ZnCd5S5Se [P2]
functional: HSE06
average distance between Zn and its 4 nearest neighbours: 2.376 Å
average distance between Cd and its 4 nearest neighbours: 2.567 Å

SrCaZrPbO6 [R3]
functional: r2SCAN
bulk modulus: 138 GPa

Sr4In2Ga, thin film exposing the (10-11) face, thickness ≈ 14 Å, indices referred to the ordered cell, Ba substituted for the outermost Sr
functional: optB88-vdW
vacuum work function: 1.8 eV

Ti3TaIn2 [P4/mmm], (110) surface plane, slab thickness = 9.3 Å
functional: r²SCAN+SOC
electronic density of states near the Fermi level (within about 0.2 eV): 1.321 states/eV per atom

ScInS3, neutral vacant Sc site in a sheet, 20-atom simulation cell
functional: TASK
remark: doubtful: the cell, or its vacuum, may be too small for this result
ionization energy: 6.5 eV

Cs2VOF5 [I4mm], (100) surface plane, slab thickness = 12.4 Å
functional: optPBE-vdW
ionization energy: 7.7 eV

RuIr2Co2 [R-3m], (10-11) surface plane, slab thickness = 9.1 Å
functional: PBEsol
net magnetization: 0.6 Bohr magnetons per atom

Cd8S6TeSe [Pm]
functional: HSE06
E_f: -0.7 eV per atom

Sr2AuBi [Fm-3m], (110) surface plane, slab thickness = 5.6 Å
functional: PET-OMAD-S (machine-learned potential)
specific surface energy: 0.5 J/m²

MgPd5Ga2 [I4/mmm], neutral vacant Pd site (next to 4 Ga, 2 Mg and 6 Pd), 32-atom simulation cell, with respect to the elemental phases
functional: PBEsol
E_f: 1.6 eV

Cd2Zn3S5 [Cm], neutral vacant S site (site 2 of 5), 30-atom simulation cell
functional: HSE06
calculated largest energy gap near the Fermi level: 2.548 eV
calculated ε(lowest unoccupied) − ε(highest occupied): 2.548 eV

Sc3ZrSb2 [P-4m2], neutral Zr-on-Sb antisite, 24-atom cell, from the pure elements
functional: r2SCAN
E_f: 4.2 eV

SrCoGe2 [R-3m]
functional: PBEsol
lattice constant a: 3.991 Å
unit-cell parameter c: 16.91 Å
crystal density: 6.233 g/cm³
mean nearest-neighbor separation: 2.590 Å
minimum nearest-neighbour distance: 2.416 Å

TaCo4Al3 [I4/mmm]
functional: r²SCAN+rVV10
remark: doubtful: it includes the strain energy of another functional's geometry
E_f: -0.5 eV per atom

SrBiBS4 [P-1], neutral S-on-Bi antisite, 28-atom simulation cell
functional: HSE06
calculated ε(lowest unoccupied) − ε(highest occupied): 1.142 eV
total spin magnetic moment of the cell: 1 μ_B
largest atomic spin magnetic moment: 0.246 μ_B

LiMnPO4 [Cmcm]
functional: AM05+U
remark: not the ground state
largest atomic spin magnetic moment: 4.648 μ_B
experimental value: LiMnPO4 (olivine, Pnma): ordered moment 4.29 μB (for Mn)